{"formula": "Ca₄Zr₃O₁₀", "sg": "I4/mmm, tetragonal", "xc": "r2SCAN+rVV10", "mean atomic volume [Å³ per atom]": 14.0}
{"formula": "Hf₂SnVO₈", "sg": "Cmm2, orthorhombic", "xc": "HSE06", "net spin moment [Bohr magnetons per atom]": 0.08}
{"formula": "monoclinic HfO₂", "xc": "AM05", "calculated direct band gap [eV]": 4.139, "experiment": "smallest direct gap 5.61 eV (monoclinic, powder, 300 K, diffuse reflectance)"}
{"formula": "MnGe", "sg": "P213", "xc": "PBEsol", "net spin moment [Bohr magnetons per atom]": 0.93, "experiment": "saturation moment per atom 1 μB (cubic B20 (FeSi type), ceramic, high-field magnetisation)"}
{"formula": "Cu₂HgPbSe₄", "sg": "I4̄2m, tetragonal", "xc": "r2SCAN+SOC", "near-Fermi-level density of states (DOS, window half-width ≈ 0.2 eV) [states/eV per atom]": 0.238}
{"formula": "Mg₂Pb₂SnS₅", "sg": "R3m, rhombohedral", "xc": "r2SCAN", "formation energy from the elements [eV/atom]": -0.97}
{"formula": "rock salt ScN", "sg": "Fm3̄m, cubic", "case": "biaxially strained by -3% in the (110) plane", "xc": "PET-OMat-S (machine-learned potential)", "remark": "without LO-TO splitting", "highest optical phonon frequency at Γ [cm^-1]": 380, "experiment": "ScN (Fm-3m): highest zone-centre phonon 340.7 cm⁻¹ (film, spectroscopic ellipsometry)"}
{"formula": "D019 Fe₃Sn", "case": "+1% [11̄00] uniaxial strain, lateral dimensions fixed", "xc": "HSE06", "near-Fermi-level density of states (DOS, window half-width ≈ 0.2 eV) [states/eV per atom]": 0.313, "spin polarization around the Fermi energy [%]": -23.41, "max. atomic spin moment m_s [μ_B]": 3.087, "elastic strain energy [meV/atom]": 0.667, "uniaxial stress (tension positive) [GPa]": 1.461, "experiment": "unstrained Fe3Sn (D0_19, P63/mmc): ordered moment 2.27 μB (for Fe, 77 K)"}
{"formula": "Ba₂SrIn₂As₃P", "sg": "Cm, monoclinic", "xc": "SOGGA", "mean atomic volume [Å³ per atom]": 28.2}
{"formula": "AuPbCl₃", "sg": "Pm, monoclinic", "case": "lattice parameters set to AgPbCl₃ values", "xc": "PBEsol", "calculated band gap E_g [eV]": 3.16}
{"formula": "Ba₂HgO₂Cl₂", "sg": "C2/m, monoclinic", "xc": "LDA", "electron effective mass m* [m_e]": 0.58}
{"formula": "Cd4MgTe5", "sg": "Imm2", "xc": "PBEsol", "lowest optical phonon frequency at Γ (imaginary shown as negative) [cm^-1]": 28.39}
{"formula": "BeTe", "sg": "P3̄m1, trigonal", "xc": "LDA", "calculated direct band gap [eV]": 2.686, "experiment": "BeTe (zinc blende, F-43m): smallest direct gap 4.1 eV (300 K, optical reflection)"}
{"formula": "GeSbTe3", "sg": "R3m", "case": "-1.6% uniaxial strain along [1-100]", "xc": "r2SCAN+rVV10", "cell parameter a [Å]": 4.051, "c-axis length [Å]": 31.36, "density [g cm⁻³]": 6.377, "average nearest-neighbor distance ⟨d_NN⟩ [Å]": 2.910, "minimum first-shell distance around Te [Å]": 2.778, "maximum distance from Te to its first-shell neighbors [Å]": 3.123}
{"formula": "CrNiO₃", "sg": "R3̄, rhombohedral", "xc": "PBEsol", "net spin moment [Bohr magnetons per atom]": 0.00}
{"formula": "Pd₃CuAu₂In₆", "sg": "R3̄, rhombohedral", "xc": "TM", "near-Fermi-level density of states (DOS, window half-width ≈ 0.4 eV) [states/eV per atom]": 0.410}
{"formula": "ordered Ga₀.₂In₀.₈As₀.₆P₀.₄", "sg": "R3m, rhombohedral", "case": "at 1 GPa", "xc": "HSE06", "calculated band gap E_g [eV]": 0.61}
{"formula": "wurtzite CdSe", "sg": "P63mc", "case": "+1% uniaxial strain along [1-100]", "xc": "HSE06", "calculated direct band gap [eV]": 1.535, "experiment": "unstrained CdSe (P63mc): band gap 1.7 eV (bulk)"}
{"formula": "Pd₂AgAu", "sg": "P2/m, monoclinic", "xc": "PBEsol", "mean atomic volume [Å³ per atom]": 15.6}
{"formula": "Zr₃AlC₂N₂", "sg": "P3m1, trigonal", "case": "lattice parameters set to Nb₃AlC₂N₂ values", "xc": "SG4", "near-Fermi-level density of states (DOS, window half-width ≈ 0.2 eV) [states/eV per atom]": 0.465}
{"formula": "Si₇C", "sg": "Cm, monoclinic", "xc": "GFN1-xTB (tight binding)", "mean atomic volume [Å³ per atom]": 19.0}
{"formula": "SrCu₂Te₂", "sg": "I4/mmm, tetragonal", "case": "+2.4% [100] uniaxial strain, lateral dimensions fixed", "xc": "BLYP", "remark": "without LO-TO splitting", "highest optical phonon frequency at Γ [cm^-1]": 121}
{"formula": "RuPt2", "sg": "P-3m1", "xc": "HSE06", "remark": "without LO-TO splitting", "highest optical phonon frequency at Γ [cm^-1]": 211}
{"formula": "LiCl", "sg": "P6₃/mmc, hexagonal", "xc": "r2SCAN+D3(BJ)-ATM", "⟨ε_∞⟩": 2.505, "zero-frequency electronic refractive index (directional average)": 1.583, "birefringence (n_e − n_o)": 0.051, "experiment": "LiCl (Fm-3m): electronic permittivity 2.78, refractive index 1.662 (at 589.3 nm, immersion method)"}